Simulation summary

When C₂H₆Cd (P2₁/c, no. 14) (under an applied pressure of 2 GPa) is calculated with HSE06+D3(BJ), the volume is 9 Å³ per atom. Measurements on C2H6Cd (P21/c) at ambient pressure find a volume of 11.16 Å³/atom (150 K, diffraction). When TiPbAs₂O₈ (C2/m, no. 12) (ε_biax = +3% in the (010) plane) is calculated with DFT (PBEsol), the volume is 15 Å³ per atom. When In₂Sc₃YN₆ (Amm2, no. 38) (ε_biax = -3.6% in the (001) plane) is calculated with rSCAN, the volume is 12 Å³ per atom. When GeSi₃C₃Sn (P3m1, no. 156) (uniaxial [0001] strain of -1%) is calculated with GFN1-xTB (tight binding), the volume is 14 Å³ per atom. We ran DFT (r2SCAN) on InNi₈ (I4/mmm, no. 139) (moments aligned ferromagnetically) and found that its volume is 11 Å³ per atom. We ran hybrid DFT (HSE06) on Ge₄STe₃ (R3m, no. 160) (ε_biax = -0.5% in the (0001) plane) and found that its volume is 26 Å³ per atom. We ran DFT (PBEsol) on inverse perovskite InLa₃N and found that its volume is 26 Å³ per atom. As measured, it has a volume of 26.96 Å³/atom (diffraction). When Au₂Pd₇ (P-31m, no. 162) is calculated with DFT (r2SCAN), the volume is 16 Å³ per atom.